DFT results

TlSe-type InGaTe2 (I4/mcm) (+2% biaxial strain in the (110) plane) was studied in DFT (LDA) (remark: without LO-TO splitting), where its maximum zone-center phonon frequency (no LO-TO splitting) equals 219 cm^-1.

ZrCo2Sn (I4/mmm) was studied in DFT-HSE06, where its magnetic moment equals 0.57 μB per atom. Experiment gives ZrCo2Sn (Fm-3m) a saturation moment per atom of 0.45 μB (polycrystal, SQUID magnetometry).